| compound | symmetry | functional | calculated minimum direct band gap [eV] | expt. |
|---|---|---|---|---|
| α-V2O5 | Pmmn | HSE06 hybrid DFT | 4.07 | smallest direct gap = 2.3 eV (powder, diffuse reflectance) |